DFT results

DFT-PBEsol gives NiZn7 (Fm-3m) (-1.2% equibiaxial strain in (111)) a density of states N(E) averaged over approximately E_F ± 0.2 eV of 0.260 states/eV per atom, a strain energy E_s of 3.025 meV per atom and a ⟨σ_∥⟩ (tension positive) of -2.705 GPa.

DFT-HSE06 gives CsScS2 (P63/mmc) (at 2 GPa) an effective mass of electrons of 0.50 m_e.

DFT-PBEsol predicts that Nb3WCo2Ge3 (Amm2) has a formation enthalpy of -0.41 eV per atom.

MACE-MPA-0+D3(BJ) (machine-learned potential) gives ScBi3Sb2S9 (P3m1) a stiffness matrix element C44 of 13.38 GPa and a Poisson's ratio from the Hill-averaged bulk and shear moduli of 0.299.

DFT-PBEsol gives Zr3TiO8 (P-43m) (-1.2% equibiaxial strain in (001)) a cell volume per atom of 10.6 Å^3/atom.

DFT-r2SCAN gives PdAu3Sn6 (P3m1) (biaxially strained by -2.4% in the (0001) plane, cell otherwise fixed) a strain energy E_s of 16.83 meV per atom and a ⟨σ_∥⟩ (tension positive) of -5.018 GPa.

DFT-PBEsol gives Ta4Ru (I4/m) a stiffness matrix element C33 of 342.9 GPa, a stiffness matrix element C44 of 88.95 GPa, a Poisson's ratio from the Hill-averaged bulk and shear moduli of 0.342, a longitudinal acoustic velocity (polycrystalline average) of 4.595 km/s, a transverse elastic wave velocity in the polycrystal of 2.252 km/s and a Debye temperature from elastic constants of 294.6 K.

SCAN gives Al5P2Bi3 (Imm2) (remark: doubtful: it includes the strain energy of another functional's geometry) a formation enthalpy of -0.19 eV per atom.

DFT-PBEsol gives BaAg2SiTe3Se (Cmm2) a cell volume per atom of 29.4 Å^3/atom.

PET-OMat-S (machine-learned potential) predicts that Ti2CuAl (Pmmm) (+1.5% equibiaxial strain in (001)) has a strain energy E_s of 4.388 meV per atom and a ⟨σ_∥⟩ (tension positive) of 3.141 GPa.

EAM (force field) gives Ta4WMo3 (C2/m) a cell volume per atom of 16.7 Å^3/atom.

r2SCAN+D3(BJ) predicts that W2V2S5Te3 (P3m1) has a calculated bandgap of 0.00 eV.

SevenNet-l3i5 (machine-learned potential) predicts that Gd6Cu2ZnAg3 (I4mm) has a bulk modulus B of 63 GPa.

optB86b-vdW predicts that Nb5WCo4 (P4/mmm) has a density of states N(E) averaged over approximately E_F ± 0.2 eV of 1.128 states/eV per atom.

rVV10 gives C6H8N2 (P2_1/c) (at a pressure of 1.5 GPa) a lowest zone-center optical phonon frequency (negative if imaginary) of 78.93 1/cm.

PBEsol+SOC gives KYNiCl6 (P312) a calculated bandgap of 1.43 eV.

DFT-PBEsol gives Cr2SbTe6 (P-31m) a cell volume per atom of 26.6 Å^3/atom.

GFN1-xTB (tight binding) gives PdCu8 (I4/mmm) a cell volume per atom of 13.9 Å^3/atom.

DFT (LDA) gives Ga2PAs (Cm) (+1% equibiaxial strain in (010)) a cell volume per atom of 21.2 Å^3/atom.

MACE-MPA-0 (machine-learned potential) gives Co2Ni2GaSb (P-6m2) a lowest zone-center optical phonon frequency (negative if imaginary) of -59.70 1/cm.

r2SCAN+rVV10 gives VSn4S4Se6 (P3m1) a density of states N(E) averaged over approximately E_F ± 0.4 eV of 0.233 states/eV per atom, a spin polarization P close to the Fermi level of 68.66 % and a maximum site-projected spin moment of 1.595 μB.

DFT-PBEsol gives Mo3NbCN2 (Imm2) a calculated bandgap of 0.00 eV.

SCAN+rVV10 predicts that Fe5Ni3 (I4/mmm) has a calculated bandgap of 0.00 eV.

DFT-r2SCAN gives Mg4Sn2S3Te3 (P3m1) (remark: doubtful: the gap is so narrow that the bands may be inverted) an effective mass of electrons of 0.27 m_e.

DFT-PBEsol gives Zr10MoW (P-1) a cell volume per atom of 20.9 Å^3/atom.

As measured, Ca3Ti2O7 (Cmc21) at ambient pressure has a band gap of 3.94 eV (single crystal, 300 K, optical absorption). HLE16 predicts that layered perovskite Ca3Ti2O7 (at a pressure of 10 GPa) has a calculated direct band gap of 2.479 eV.

DFT-HSE06 predicts that Hf2TiN (Cmmm) has a density of states N(E) averaged over approximately E_F ± 0.2 eV of 0.392 states/eV per atom and an average Fermi velocity of 4.443 10⁵ m/s.

DFT-PBEsol gives B19 VPt (uniaxially strained by +1.2% along [100]) an average Fermi velocity of 3.131 10⁵ m/s, a strain energy E_s of 2.435 meV per atom and a uniaxial stress σ (positive in tension) of 4.584 GPa.

MACE-MPA-0 (machine-learned potential) predicts that LiIrPb2O6 (R3) (remark: doubtful: it relaxed to a cell whose proportions differ from the given one's by over 8%) has a lowest zone-center optical phonon frequency (negative if imaginary) of 74.56 1/cm.

DFT-PBEsol predicts that V2Ru4ZnSi (P4/nmm) (+1.5% biaxial strain in the (100) plane) has a cell volume per atom of 13.0 Å^3/atom.

r2SCAN+D3(BJ) predicts that barium platinate (P6_322) has a cell volume per atom of 17.2 Å^3/atom.

DFT-PBEsol predicts that TiPt6Ge6 (P6/mmm) has a magnetization M of 0.06 μB per atom.